DFT results

DFT-r2SCAN gives tetragonal CsRbH2Cl4 (#97) (pressurized to 1.5 GPa) an electron band mass of 0.44 m₀.
DFT-PBEsol predicts that rhombohedral SnGeSc4Te8 (#160) has a ΔH_f of -0.8 eV atom⁻¹.
rigid-ion Morse (force field) gives trigonal Zn2MnO3 (#164) a G_H of 96.78 GPa, a modulus of elasticity (Hill average) of 243.0 GPa, a second-order elastic constant C11 of 294.9 GPa, a second-order elastic constant C12 of 105.4 GPa, a second-order elastic constant C13 of 95.70 GPa and a second-order elastic constant C33 of 307.9 GPa.
DFT-r2SCAN predicts that rhombohedral Ta3In2S6 (#155) (remark: doubtful: this method may have relaxed the cell to another structure than the given one) has an average volume per atom of 22 Å³ per atom.
BEEF-vdW gives orthorhombic InAl3PAs3 (#25) an average volume per atom of 24 Å³ per atom.
DFT-HSE06 gives orthorhombic MnSeO4 (#63) (-2.25% biaxial (001) strain at constant perpendicular cell length) a largest local magnetic moment (spin contribution) of 4.589 μB. In the lab, unstrained MnSeO4 (α, NiSO4 type, Cmcm) shows an ordered moment of 4.76 μB (for Mn, 5 K, neutron diffraction).
DFT-r2SCAN gives hexagonal NbFeSb (#186) a computed direct gap E_g,dir of 0.346 eV.
DFT-PBEsol gives Fe3PtPdNi7 (Pmm2) an average volume per atom of 11 Å³ per atom.
DFT-HSE06 gives rhombohedral Ag7Zr6F31 (#148) (uniaxial strain ε = -0.5% along [11-20]) a unit-cell edge length c of 9.923 Å, a crystal density of 5.582 g/cm^3, a mean nearest-neighbour (NN) spacing of 2.171 Å, a shortest Ag–neighbor distance in the first coordination shell of 2.475 Å, a longest center-to-vertex distance in the Ag coordination polyhedron of 3.169 Å and an average Poisson strain of 0.190 %. In experiments on unstrained Ag7Zr6F31 (R-3), a = 14.009, c = 9.79 Å.
evGW@r2SCAN gives La3Au3Sb4 (I-43d) a computed electronic band gap of 1.1 eV. Experiment gives La3Au3Sb4 (I-43d) a band gap of 0.15 eV (polycrystal, optical reflectivity).
HSE06+D3 gives monoclinic C2H6Hg (#14) (shear strain of +2.25% between the [001] and [010] directions) (remark: doubtful) a m_h* (harmonic average over directions) of 2.100 m₀.
DFT-r2SCAN predicts that Sc8Fe3RuPd4 (I4/mmm) (at 6 GPa) has a ΔV/V_0 of -4.194 %.
DFT-r2SCAN gives tetragonal Ni2Ge (#129) ((001) in-plane biaxial strain of +2%) a length of lattice vector a of 3.559 Å, a unit-cell edge length c of 5.865 Å, a crystal density of 8.492 g/cm^3, a mean nearest-neighbour (NN) spacing of 2.318 Å, a shortest Ni–neighbor distance in the first coordination shell of 2.294 Å and a longest center-to-vertex distance in the Ni coordination polyhedron of 2.687 Å.
DFT-r2SCAN predicts that Ag2NiSn (P4/nmm) has a ΔH_f of 0.0 eV atom⁻¹.
DFT-r2SCAN gives orthorhombic Pd4NiCuSn2 (#47) (shear strain of +3% between the [010] and [001] directions) a DOS near E_F (about ±0.2 eV) of 0.397 states/eV per atom, a ΔE vs. the undeformed cell of 2.993 meV/atom and a σ_shear of 2.111 GPa.
N12 predicts that tetragonal Ni9GaGe2 (#123) has a total magnetic moment per atom of 0.0 μ_B/atom.
DFT (LDA) predicts that tetragonal Fe3B (#121) has a total magnetic moment per atom of 1.1 μ_B/atom.
DFT-PBEsol gives trigonal RbAg2TlSe2 (#164) (ordering with P-3m1 symmetry, 62% of pairs unlike) an average volume per atom of 27 Å³ per atom.
PET-OMat-S (machine-learned potential) predicts that FeRu5Si4 (P4/mmm) (remark: not the ground state) has a G_H of 105.3 GPa, a modulus of elasticity (Hill average) of 274.6 GPa, a second-order elastic constant C11 of 430.7 GPa, a second-order elastic constant C12 of 129.8 GPa, a second-order elastic constant C13 of 144.2 GPa and a second-order elastic constant C33 of 400.5 GPa.
BEEF-vdW predicts that D0a NbNi3 (shear strain of +1.5% between the [010] and [100] directions) has a DOS near E_F (about ±0.2 eV) of 0.647 states/eV per atom.
DFT-r2SCAN gives hexagonal BaGe5 (#191) (remark: doubtful) a DOS near E_F (about ±0.2 eV) of 0.296 states/eV per atom.
optB88-vdW gives triclinic HfNb3In2 (#1) ((001) in-plane biaxial strain of -2%) a DOS near E_F (about ±0.4 eV) of 0.768 states/eV per atom.
DFT-r2SCAN predicts that rhombohedral Ag3Mn3VS8 (#166) (+1.5% biaxial (0001) strain at constant perpendicular cell length) has a total magnetic moment per atom of 0.9 μ_B/atom.
DFT (LDA) predicts that Ti2MnFe (Fm-3m) has a DOS near E_F (about ±0.4 eV) of 0.836 states/eV per atom, a spin polarization P close to the Fermi level of -9.21 % and a largest local magnetic moment (spin contribution) of 0.173 μB.